DFT results

| compound | symmetry | case | theory | mean atomic volume [Å³ per atom] | expt. |
|---|---|---|---|---|---|
| Ga₂InBN₄ | P3m1 | - | GFN1-xTB (tight binding) | 12 | - |
| MoNaO₂ | R3̄m | +0.75% biaxial strain in the (11-20) plane | PBEsol | 10 | - |
| ordered Mg₀.₅Zn₀.₅O | P3m1 | P3m1 order with 38% unlike pairs | rigid-ion Morse (force field) | 12 | - |
| W3Ge2Si4 | Fmm2 | - | PBEsol | 14 | - |
| InAl3N4 | P3m1 | -2% biaxial strain in the (0001) plane | PBEsol | 11 | - |
| NiMnP | P6̄2m | -0.8% biaxial strain in the (0001) plane | PET-OMat-S (machine-learned potential) | 11 | - |
| ordered Hg₀.₅Cd₀.₅Se | P3m1 | - | Stillinger-Weber (force field) | 28 | - |
| WTaO₄ | P4̄2₁m | - | r2SCAN | 12 | - |
| FePdCo₂ | P2₁/m | -0.75% biaxial strain in the (001) plane | MACE-MPA-0 (machine-learned potential) | 13 | - |
| ordered Mg₀.₅Zn₀.₅S₀.₅Se₀.₅ | P3m1 | - | PBE | 23 | - |
| Cu₂Rh | P3̄m1 | - | PET-OMAD-S (machine-learned potential) | 12 | - |
| V4Co3AgO12 | C2/m | - | PBE+U | 10 | - |
| SiO2 | P6222 | +3% biaxial strain in the (0001) plane | non-SCC DFTB (tight binding) | 13 | unstrained SiO2 (P6222): volume 13.23 Å³/atom (diffraction) |
| InAlSb2 | P-4m2 | - | SCAN | 32 | - |
| Li₁₆Sb₂N₈O | R3̄ | at 9 GPa | PET-OMat-S (machine-learned potential) | 9 | - |
| NaCl-type MgTe | - | +1% biaxial strain in the (001) plane | PBE | 28 | unstrained MgTe (P63mc): volume 32.42 Å³/atom (diffraction) |
| B1 PbSe | - | - | PBEsol | 28 | volume 28.45 Å³/atom (120 K, diffraction) |
| NbTa₂HfN₄ | P6̄m2 | P-6m2 order with 20% unlike pairs | PBE | 11 | - |
| Nb₂BiK₃O₉ | P4mm | +2.4% biaxial strain in the (001) plane | PET-OMAD-S (machine-learned potential) | 14 | - |
| Sc2PCl3 | P4/mmm | - | MACE-MPA-0 (machine-learned potential) | 23 | - |
| NbSiO₄ | P2 | - | r2SCAN | 17 | - |
| B5NP2As2 | R3m | - | PET-OMAD-S (machine-learned potential) | 11 | - |
| ordered Hf₀.₆Ti₀.₄N | R3̄m | - | PET-OMAD-S (machine-learned potential) | 11 | - |
| CuO | P4₂/mmc | - | PET-OMAD-S (machine-learned potential) | 11 | CuO (C2/c): volume 10.11 Å³/atom (diffraction) |